| Crystal | Symmetry | System | experiment | Theory | Remark | Result |
|---|---|---|---|---|---|---|
| α-Zr2N2S | - | at 8 GPa | - | GGA-PBEsol | - | frequency of the lowest Γ-point optical mode (negative values denote imaginary frequencies) 168.5 cm^-1; lattice thermal conductivity (κ_xx + κ_yy + κ_zz)/3 at 300 K 21.96 W/mK; lattice thermal conductivity perpendicular to the c axis at 300 K 25.64 W/mK; c-axis lattice thermal conductivity at 300 K 14.61 W/mK; average κ_L at 300 K (isotopically pure) 23.34 W/mK |
| Mo2TaNb | #225 | on the lattice of NbWMo2 | - | DFT-LDA | - | D(E) averaged from about 0.2 eV below to about 0.2 eV above E_F 0.554 states/eV per atom; mean carrier speed at the Fermi energy 8.550 10⁵ m/s |
| TaZrC2 | #166 | - | - | GGA-PBEsol | - | atomic volume 12 Å3/atom |
| rocksalt ScN | #225 | - | a = 4.44 Å (diffraction), density = 4.21 g/cm³ (B1) | GGA-PBEsol | - | a-axis length 4.466 Å; density ρ 4.397 g/cc; mean nearest-neighbour (NN) spacing 2.233 Å |
| Al3PAsSb | #44 | - | - | PET-OMAD-S (machine-learned potential) | - | atomic volume 24 Å3/atom |
| GaBP2 | #115 | -1% biaxial strain in the (001) plane | - | PBEsol on HSE06 bands + SOC | doubtful | average electron mobility μ_e parallel to the strain plane at 300 K 920.2 cm2/V·s; hole drift mobility perpendicular to the plane of strain (T = 300 K) 746.4 cm2/V·s |
| cubic Mg2Si | - | - | band gap = 0.78 eV (optical indirect gap) | WC | doubtful: the gap is so narrow that the bands may be crossed or inverted | calculated energy gap 0.1 eV |
| fluorite-type NiSi2 | - | +3% shear strain between [001] and [110] | - | GGA-PBEsol | - | frequency of the lowest Γ-point optical mode (negative values denote imaginary frequencies) 297.1 cm^-1; λ 0.280; conduction-electron mean free path at 300 K 13.15 nm |
| ZrNbCN | P3m1 | - | - | r2SCAN meta-GGA | - | atomic volume 12 Å3/atom |
| CdAu | #194 | on the lattice of AuSn | - | RPBE | - | D(E) averaged from about 0.2 eV below to about 0.2 eV above E_F 0.276 states/eV per atom; mean carrier speed at the Fermi energy 10.77 10⁵ m/s |
| In2PdLi | #225 | - | - | revTPSS | - | calculated energy gap 0.0 eV |
| YKS2 | #166 | - | - | GGA-PBEsol | without LO-TO splitting | highest optical phonon frequency at Γ 269 cm^-1 |
| Al2Au | #225 | on the lattice of AuIn2 | - | WC | - | calculated energy gap 0.0 eV |
| NbHf2CN2 | #164 | - | - | r2SCAN meta-GGA | - | basal-plane ρλ 8.062 10⁻¹⁶ Ω m²; ρ_0λ along c 15.22 10⁻¹⁶ Ω m²; isotropic Poisson ratio (VRH) 0.231; longitudinal wave speed c_L in a polycrystal 6.713 km/s; transverse elastic wave velocity in the polycrystal 3.971 km/s; Debye temperature (elastic) 578.7 K |
| L10 CuAu | #123 | - | - | r2SCAN meta-GGA | - | D(E) averaged from about 0.2 eV below to about 0.2 eV above E_F 0.285 states/eV per atom; mean carrier speed at the Fermi energy 10.72 10⁵ m/s; Drude plasma energy ħω_p averaged over directions 8.809 eV; basal-plane Drude plasma energy ħω_p 8.944 eV; ħω_p,c 8.534 eV; direction-averaged ρλ 7.917 10⁻¹⁶ Ω m² |
| W2Al3 | I4/mmm | - | - | GGA-PBEsol | without LO-TO splitting | highest optical phonon frequency at Γ 356 cm^-1 |
| GaAs | - | - | highest zone-centre phonon = 269 cm⁻¹ (far-infrared ellipsometry) | GGA-PBEsol | without LO-TO splitting | highest optical phonon frequency at Γ 263 cm^-1 |
| GaYN2 | #156 | -2.25% biaxial strain in the (11-20) plane | - | DFT-LDA | doubtful | hole effective mass (harmonic mean over directions) 2.231 mₑ |
| BN | #216 | +3% biaxial strain in the (110) plane | - | GFN1-xTB (tight binding) | - | conduction-band effective mass 0.98 mₑ |
| rock-salt ZrN | Fm-3m | at 5 GPa | ZrN (Fm-3m) at ambient pressure: bulk modulus = 248 GPa | PET-OMAD-S (machine-learned potential) | - | incompressibility 266 GPa |
| SnS | #131 | - | SnS (Pnma): formation enthalpy = -100 kJ/mol (298 K) | PET-MAD-S 1.6 (machine-learned potential) | - | enthalpy of formation -0.1 eV per atom |
| tetragonal Pt2Si | - | +3% biaxial strain in the (001) plane, other dimensions held | - | revPBE | without LO-TO splitting | highest optical phonon frequency at Γ 268 cm^-1 |
| MoZrC | #109 | on the lattice of TiMoC | - | GGA-PBEsol | - | electron-phonon resistivity at 300 K 75 μΩ cm |
| LiAg2Al | Fm-3m | - | - | GGA-PBEsol | - | incompressibility 87 GPa |
| SbAl3As4 | #215 | - | - | GFN1-xTB (tight binding) | - | atomic volume 24 Å3/atom |
| NiCuAl3 | P3m1 | - | - | WC | - | D(E) averaged from about 0.2 eV below to about 0.2 eV above E_F 0.198 states/eV per atom |
| NaLi3Br4 | Pm-3m | - | - | r2SCANh | - | calculated energy gap 6.3 eV |
| PdHf2 | #139 | -1% biaxial strain in the (001) plane | - | GGA-PBEsol | - | electron-phonon resistivity at 300 K 17 μΩ cm |
| rocksalt NaBr | #225 | at 2 GPa | NaBr (Fm-3m) at ambient pressure: longitudinal speed of sound = 3.284 km/s (298 K), transverse speed of sound = 1.89 km/s (at 298 K); NaBr (rocksalt, Fm-3m) at ambient pressure: Debye temperature = 225 K (calorimetric, low-temperature limit) | PET-OMAD-S (machine-learned potential) | - | longitudinal wave speed c_L in a polycrystal 3.784 km/s; transverse elastic wave velocity in the polycrystal 2.067 km/s; Debye temperature (elastic) 237.5 K |
| AuCs | #221 | +0.8% biaxial strain in the (110) plane | unstrained AuCs (CsCl type, Pm-3m): Debye temperature = 72 K (from Moessbauer data, at 1 bar, Au-197 Moessbauer) | GGA-PBEsol | - | longitudinal wave speed c_L in a polycrystal 1.816 km/s; transverse elastic wave velocity in the polycrystal 1.028 km/s; Debye temperature (elastic) 102.9 K |
| wurtzite CuCl | P63mc | - | CuCl (F-43m): electron mass = 0.43 m_e | PBE+D3(BJ) | - | conduction-band effective mass 0.20 mₑ |
| half-Heusler FeVSb | - | at 2 GPa | - | HSE06 hybrid DFT | - | calculated lowest direct bandgap 2.137 eV |